Within PET-OMat-S (machine-learned potential), Sn2HfGeN4 (space group Cm) (+0.75% uniaxial strain along [100]) is found to have a volume per atom of 15.9 Å³ per atom.
fluorite-type cobalt disilicide (space group Fm-3m) was studied in GGA-PBE, where its volume per atom equals 12.8 Å³ per atom. As measured, it has a volume of 12.87 Å³/atom (diffraction).